r2SCAN predicts that Sr5CaO6 in C2/m (remark: doubtful) has an electron effective mass m* of 0.52 m_e.
r2SCAN+D4 gives RbIO3 in R3m (lattice fixed to that of CsIO3) a lowest optical phonon frequency at Γ (imaginary shown as negative) of 57.25 1/cm, a one-third of the trace of the high-frequency dielectric tensor of 3.024, a mean long-wavelength refractive index of 1.739 and a birefringence n∥ − n⊥ relative to the optic axis of -0.124.
HSE06 predicts that Hg3Mg4Se7 in R3 has a maximum zone-centre phonon frequency ω_max of the modelled cell of 287.8 1/cm.
LDA predicts that ordered AlP0.5As0.5 in P3m1 ([0001] axis strained uniaxially by +3%) has an E(ε) − E(0) of 8.595 meV per atom and an applied uniaxial stress (σ > 0 for tension) of 4.361 GPa.
LDA predicts that Sc2O2Se in P-3m1 ([0001] axis strained uniaxially by -3%) has a computed Eg^dir of 2.176 eV.
HISS gives TiCoIrAl in Pmmm a net magnetization of 0.27 μ_B/atom.
MACE-MPA-0 (machine-learned potential) predicts that Pb6CdSTe6 in R3m (biaxially strained by +0.75% in the (0001) plane) has an atomic volume of 33.4 Å³/atom.
PBEsol predicts that Ta2VSiC4 in P3m1 has a lowest optical phonon frequency at Γ (imaginary shown as negative) of 68.33 1/cm.
r2SCAN gives Ti8Hg in I4/mmm a theoretical density of 6.149 g cm⁻³, a mean nearest-neighbor separation of 2.842 Å, an a of 8.849 Å, a lattice constant c of 4.025 Å and a ⟨dNN⟩ (Ti site, 14-fold coordination) of 3.069 Å.
MACE-MPA-0 (machine-learned potential) gives In2CuO4 in I4/mmm a lowest optical phonon frequency at Γ (imaginary shown as negative) of -227.1 1/cm.
r2SCAN gives ScOBr in P4/nmm (remark: without LO-TO splitting) a highest optical phonon frequency at Γ of 600 1/cm.
r2SCAN gives ordered Ba0.25Sr0.75Mg in Im-3m a N(E) within ~0.4 eV of EF of 0.877 states/eV per atom, a modulus of rigidity (Hill average) of 11.68 GPa, a polycrystalline Young's modulus (Hill) of 29.22 GPa, a maximum zone-centre phonon frequency ω_max of the modelled cell of 172.8 1/cm, an energy relative to the composition-weighted average of BaMg and SrMg in their Pmma forms of 8.118 meV per atom and a Poisson's ratio νH in the Hill approximation of 0.250.
r2SCAN predicts that GaAlP2 in Pmn21 has a formation energy per atom of -0.63 eV atom⁻¹.
PBEsol gives TiAg2 in I4/mmm (remark: without LO-TO splitting) a highest optical phonon frequency at Γ of 225 1/cm.
PBEsol gives KBrF2 in R-3m a static relative permittivity of 5.3.
r2SCAN predicts that α-VIr in Cmmm (-2.4% uniaxial strain along [010]) has an a of 5.807 Å, a lattice parameter b of 6.566 Å, a lattice constant c of 2.824 Å, a theoretical density of 15.00 g cm⁻³, a mean nearest-neighbor separation of 2.476 Å and a shortest Ir nearest-neighbour distance of 2.617 Å. Measurements on VIr (Cmmm) find a = 5.791, b = 6.756, c = 2.796 Å (diffraction, on the paper's own axes).
LDA gives CaMg2Bi2 in P-3m1 an atomic volume of 28.7 Å³/atom. In experiments on it, the volume is 29.76 Å³/atom (diffraction).
PBEsol gives ReMoB2 in Amm2 a N(E) within ~0.2 eV of EF of 0.444 states/eV per atom, a ⟨vF⟩ of 6.135 10⁵ m/s, a modulus of rigidity (Hill average) of 168.1 GPa, a polycrystalline Young's modulus (Hill) of 434.4 GPa, a Poisson's ratio νH in the Hill approximation of 0.292 and a polycrystalline longitudinal sound velocity of 6.747 km/s.
PET-OMat-S (machine-learned potential) gives Cd3SSeTe in Imm2 (remark: without LO-TO splitting) a highest optical phonon frequency at Γ of 232 1/cm.
mBEEF predicts that Ca2La2Ru in P4/mmm has an atomic volume of 35.7 Å³/atom.
PBEsol predicts that Cu4Pt in C2/m (remark: doubtful: it relaxed to a cell whose proportions differ from the given one's by over 8%) has a direction-averaged ρλ of 9.267 10⁻¹⁶ Ω m², a resistivity–mean free path product in the basal plane of 8.969 10⁻¹⁶ Ω m², a product of resistivity and electron mean free path along the c direction of 9.927 10⁻¹⁶ Ω m², a Poisson's ratio νH in the Hill approximation of 0.361, a polycrystalline longitudinal sound velocity of 4.676 km/s and a transverse acoustic velocity vT in polycrystalline form of 2.178 km/s.
SCAN predicts that orthorhombic BaSi2 ([010] axis strained uniaxially by -2%) has a computed Eg^dir of 1.182 eV. Measurements on BaSi2 (Pnma) find a smallest direct gap of 1.39 eV (film, 500 nm, 295 K, direct absorption edge from photocurrent spectrum).
HSE06 predicts that Sc3Cu2Sn3 in P-62m has a N(E) within ~0.2 eV of EF of 0.537 states/eV per atom.
MS-B86bl gives Sr2OTe in P4/nmm an atomic volume of 28.3 Å³/atom.
HSE06 predicts that Li2ZrP2 in P-3m1 has a formation energy per atom of -1.07 eV atom⁻¹.
LDA gives ScPdP in F-43m a c44 of 66.99 GPa, a Poisson's ratio νH in the Hill approximation of 0.350, a polycrystalline longitudinal sound velocity of 5.832 km/s, a transverse acoustic velocity vT in polycrystalline form of 2.801 km/s and a Debye temperature ΘD from the average sound velocity of 365.3 K.
HSE06 predicts that Zr2MoPt in Fm-3m has a lowest optical phonon frequency at Γ (imaginary shown as negative) of 149.1 1/cm.
HSE06 gives CdSn2Se2Te in P3m1 a computed bandgap of 0.00 eV.
HSE06 predicts that VNb3C2P2 in P3m1 has a N(E) within ~0.2 eV of EF of 0.295 states/eV per atom.
LDA predicts that Y2Si2Se7 in C2/m (remark: doubtful: the gap is so narrow that the bands may be inverted) has a directionally averaged hole effective mass (harmonic mean) of 0.386 m_e.
evGW0@PBEsol predicts that B4 MgSe (biaxially strained by -2.4% in the (10-10) plane) has a computed bandgap of 4.26 eV. In the lab, unstrained MgSe (zinc blende, F-43m) shows a band gap of 4.05 eV (300 K).
PBEsol gives PdAuZn in I4mm (remark: without LO-TO splitting) a highest optical phonon frequency at Γ of 204 1/cm.